Calculated properties

Q: What does r2SCAN give for CuCrS₂ (space group R3m) ((0001)-plane biaxial strain: +3%, cell clamped out of plane)?
A: The net magnetization is 0.75 μB/atom.

Task: estimate the PBEsol result for MnFePt (space group Cm).
Answer: net magnetization 0.00 μB/atom

Q: What does RPBE give for WMoCo₆ (space group P-6m2) (biaxially strained by +0.5% in the (0001) plane)?
A: The net magnetization is 0.19 μB/atom.

In the lab, HfMnP (orthorhombic TiNiSi-type, Pnma) shows a saturation moment per atom of 0.6667 μB (2 K, magnetometry).
Q: What does AM05 give for HfMnP (space group P4/nmm)?
A: The net magnetization is 0.59 μB/atom.

Task: estimate the PBEsol result for Pd₂NiCd (space group Pmm2).
Answer: net magnetization 0.10 μB/atom

Task: estimate the r2SCAN result for Sr₄RuCrO₈ (space group Cmmm).
Answer: net magnetization 0.00 μB/atom

Task: estimate the LDA result for Mn₃Fe₃Sn₂ (space group P-6m2) (biaxially strained by +3% in the (0001) plane) (remark: doubtful: the cell may not be fully relaxed).
Answer: net magnetization 2.05 μB/atom

Q: What does r2SCAN give for Mn4C2AsCl (space group P-6m2)?
A: The net magnetization is 1.36 μB/atom.

Q: What does PBE+U give for VTa₂NbO₈ (space group Pmmm)?
A: The net magnetization is 0.18 μB/atom.

Q: What does PBEsol give for RuCo6Ni (space group Pm)?
A: The net magnetization is 1.26 μB/atom.

Q: What does r2SCAN give for TiV₃O₈ (space group P2/m) ((001)-plane biaxial strain: +1%, cell clamped out of plane)?
A: The net magnetization is 0.25 μB/atom.

Q: What does PBE give for NdRuO₃ (space group Pm-3m)?
A: The net magnetization is 0.88 μB/atom.

Task: estimate the LDA result for VNbO₄ (space group P2₁) (FM spin arrangement).
Answer: net magnetization 0.33 μB/atom

Q: What does SCAN give for CoPtAgAl (space group P4mm)?
A: The net magnetization is 0.40 μB/atom.

Task: estimate the PBE result for hexagonal Gd₂O₃ (space group P-3m1) (+1.6% [0001] uniaxial strain).
Answer: net magnetization 2.80 μB/atom

Q: What does PBE give for Ag₃CdNiSe₄ (space group P-43m) (+1% [001] uniaxial strain)?
A: The net magnetization is 0.12 μB/atom.

Task: estimate the HSE03 result for CsLiCoF4 (space group P4/mmm) (at 4.5 GPa) (remark: doubtful).
Answer: net magnetization 0.00 μB/atom

Q: What does TPSS give for a sheet of GeCrTe3 (+2.4% biaxial strain in its plane)?
A: The net magnetization is 0.60 μB/atom.

Task: estimate the PBEsol result for Bi₂FeAlO₆ (space group R3) (-0.5% [0001] uniaxial strain) (remark: not the ground state).
Answer: net magnetization 0.50 μB/atom

Task: estimate the HSE03 result for LiCrNbO4 (space group P4322).
Answer: net magnetization 0.57 μB/atom

Task: estimate the PBE result for NaLaVO4 (space group I4mm) (spins alternating (001) planes).
Answer: net magnetization 0.00 μB/atom

Task: estimate the PBEsol result for TiTaO₄ (space group Cmmm) (at the lattice parameters of YTaO₄).
Answer: net magnetization 0.16 μB/atom

Task: estimate the PBE result for B2 MnNi (space group Pm-3m) ((110)-plane biaxial strain: +2.4%, cell clamped out of plane) (remark: not the ground state).
Answer: net magnetization 0.00 μB/atom

Q: What does PBE+U give for Gd3CdAlS7 (space group P63)?
A: The net magnetization is 1.75 μB/atom.

Experiment gives Ni0.75Pd0.25 (alloy, Fm-3m) a saturation moment per atom of 0.59 μB.
Q: What does PBE give for L12 Ni₃Pd (FM spin arrangement)?
A: The net magnetization is 0.62 μB/atom.

Q: What does vdW-DF-C09 give for Sr₂RuSnO₆ (space group I4/m) (+1.2% [100] uniaxial strain) (remark: not the ground state)?
A: The net magnetization is 0.20 μB/atom.

Task: estimate the PBEsol result for Co₆Ge₂Si (space group P-6).
Answer: net magnetization 0.61 μB/atom

Task: estimate the PBE result for FePt₂NiSi₂ (space group R-3m).
Answer: net magnetization 0.52 μB/atom

Task: estimate the r2SCAN result for hedenbergite (CaFeSi₂O₆) (ferromagnetic (001) planes stacked antiferromagnetically).
Answer: net magnetization 0.00 μB/atom

Q: What does PBE give for Mn2Cd2Sn (space group P-4)?
A: The net magnetization is 1.07 μB/atom.

Q: What does PBE give for MnFe₂Pd₃ (space group P4/mmm) (sheared by +3% between the [001] and [100] axes)?
A: The net magnetization is 1.82 μB/atom.

Q: What does optB86b-vdW give for Sr₂ScReO₆ (space group Fm-3m) ((001)-plane biaxial strain: +2.25%, cell clamped out of plane) (remark: doubtful)?
A: The net magnetization is 0.09 μB/atom.